According to PET-OMat-S (machine-learned potential), CoAuSn₈ [C222] has an E_form of -0.09 eV per atom. At the PET-OMat-S (machine-learned potential) level, thulium nickel borocarbide [I4/mmm] (+3% [001]/[100] shear strain) shows a strain energy E_s of 1.584 meV per atom and a τ of 1.654 GPa. At the GW (G0W0@PBE) level, Zr₃HfO₈ [P-4m2] shows a calculated band gap E_g of 5.69 eV. At the r2SCAN level, L12 NiPt₃ (remark: not the ground state) shows a volume of 14.3 Å³ per atom. According to MACE-MPA-0 (machine-learned potential), Ca₂ZrSnO₆ [P4/mmm] (remark: without LO-TO splitting) has a highest-frequency Γ mode without LO–TO splitting of 790 cm^-1. At the LDA level, Na₃LiCl₃I [R3m] (-1% equibiaxial strain in (0001)) shows a volume of 21.6 Å³ per atom. According to SevenNet-0 (machine-learned potential), CdB₂HfO₆ [R-3] has a volume of 11.2 Å³ per atom. At the PBEsol level, Ga₃Pb₂S₂ [R-3m] shows a density of 7.472 g cm⁻³, a ⟨d_NN⟩ of 2.802 Å, a lattice parameter along the a axis of 5.906 Å, a length of lattice vector c of 15.18 Å and a mean bond length between the Ga site and its 2 nearest neighbours of 2.727 Å. According to PET-OMat-S (machine-learned potential), Zr₂GeSiO₈ [I-4] (+3% equibiaxial strain in (110)) has a strain energy E_s of 19.31 meV per atom and a mean in-plane stress (negative in compression) of 9.404 GPa. According to PBEsol, Na₂Mg₂CS [P4mm] (+0.75% equibiaxial strain in (001)) has a volume of 18.1 Å³ per atom. According to LDA+SOC, HfTaTi₂Si₄ [Pmmm] has a calculated band gap E_g of 0.00 eV. According to rev-vdW-DF2, CuPH₄ [Cmmm] (at 4 GPa) has a lattice parameter along the a axis of 5.792 Å, a cell length b of 5.800 Å, a length of lattice vector c of 2.768 Å, a density of 3.520 g cm⁻³, a ⟨d_NN⟩ of 1.745 Å and a mean bond length between the P site and its 6 nearest neighbours of 1.740 Å. At the GW (G0W0@PBE) level, FeOCl-type zirconium nitride iodide shows a calculated min. direct gap of 2.630 eV. At the PBE level, PdCuSn₂ [P3m1] shows a calculated band gap E_g of 0.00 eV. According to PBE+D3(BJ), CdI2-type nickel dioxide (-1.5% equibiaxial strain in (0001)) (remark: doubtful) has a length of lattice vector c of 4.451 Å. According to HSE06@PBE, Sn₄S₅Se₃ [R3m] has a calculated min. direct gap of 1.407 eV. In experiments on SnS1.25Se0.75 (alloy, P-3m1), the optical gap is 1.71 eV (300 K, piezoreflectance). At the Stillinger-Weber (force field) level, a two-dimensional (2D) nanosheet of MoSeTe (remark: without LO-TO splitting) shows a highest-frequency Γ mode without LO–TO splitting of 379 cm^-1. At the PBE level, PdCoSi₂ [P2₁/m] shows a volume of 13.4 Å³ per atom. According to GFN1-xTB (tight binding), Ga₅P₄As [R3m] (+1.6% strain applied along the [1-100] axis) has a strain energy E_s of 1.755 meV per atom and a uniaxial stress (tension positive) of 1.545 GPa. At the LDA level, GaAlSb₂ [P-4m2] shows an incompressibility of 56 GPa. At the rev-vdW-DF2 level, Re₂N₃F₃ [C2] (under uniaxial strain of +1.5% in the [001] direction, other dimensions fixed) (remark: doubtful) shows an electronic density of states near the Fermi level (within about 0.2 eV) of 0.119 states/eV per atom. According to WC, KScHg₂F₈ [Cm] has a volume of 20.5 Å³ per atom. At the PBE level, alpha-sodium disulfide [P-62m] shows a volume of 22.9 Å³ per atom. As measured, NaS (R-3m) has a volume of 26.23 Å³/atom (diffraction). According to GW (G0W0@PBE), ScGa₂BN₄ [P3m1] has a calculated min. direct gap of 3.554 eV. According to PBE, RuCo₅Cu [P-6m2] (+3.6% [0001]/[1-100] shear strain) has an electronic density of states near the Fermi level (within about 0.4 eV) of 1.076 states/eV per atom, a degree of spin polarisation around E_F of -37.53 %, a max. atomic spin moment m_s of 1.655 μB, a strain energy E_s of 3.473 meV per atom and a τ of 2.623 GPa. At the HSE06 level, a sheet of HgSnBr6 shows a calculated min. direct gap of 2.896 eV. At the PBEsol level, MgHfSi [P6₃/mmc] shows an electronic density of states near the Fermi level (within about 0.2 eV) of 0.663 states/eV per atom. According to r2SCAN, SrB6 [Pm-3m] (-2.4% uniaxial strain along [110]) (remark: without LO-TO splitting) has a highest-frequency Γ mode without LO–TO splitting of 1227 cm^-1. At the LDA level, MgCdZn₄S₆ [R3m] (-0.5% equibiaxial strain in (11-20)) shows a length of lattice vector c of 56.55 Å, a density of 4.103 g cm⁻³, a ⟨d_NN⟩ of 2.315 Å, a shortest S–neighbor distance in the first coordination shell of 2.283 Å, a distance from sulfur to the furthest atom in its first coordination sphere of 2.477 Å and a relative change in the (11-20) interplanar spacing of 0.483 %. At the RPBE level, Li₂NbOsS₆ [R3] (remark: doubtful: it includes the strain energy of another functional's geometry) shows an E_form of -0.49 eV per atom. According to PBE, Ni2AgSn [Fm-3m] has an incompressibility of 134 GPa. At the PBEsol level, KNa₃In₂Al₂ [P-4m2] (+1% strain applied along the [110] axis) shows an electronic density of states near the Fermi level (within about 0.2 eV) of 0.200 states/eV per atom, a strain energy E_s of 0.201 meV per atom and a uniaxial stress (tension positive) of 0.356 GPa.